Computed values

| formula | space group | case | theory | calculated band gap [eV] | experiment |
|---|---|---|---|---|---|
| NiSi | Pmmn | [001]–[010] shear strain: +1.12% | HSE06 hybrid DFT | 0.00 | unstrained NiSi (Pnma): band gap 0 eV (a metal, no gap) |